Simulation summary

2H-stannic sulfide, sheared by +0.75% between the [1$\bar{1}$00] and [0001] axes by r2SCAN+D3(BJ) (remark: doubtful: the differences between the cells may be largely numerical noise or rounding) => lattice thermal conductivity in the c direction at 300 K 2.173 W/m·K [expt.: SnS2 (P-3m1): thermal conductivity 3.45 W/(m K) (nanostructure, 16 nm, in the basal plane, 295 K, microfabricated thermoelectric measurement platform)]
BeHgS2 (P-4m2) by PBEsol (remark: doubtful: two programs disagree under PBEsol) => lattice thermal conductivity in the c direction at 300 K 2.462 W/m·K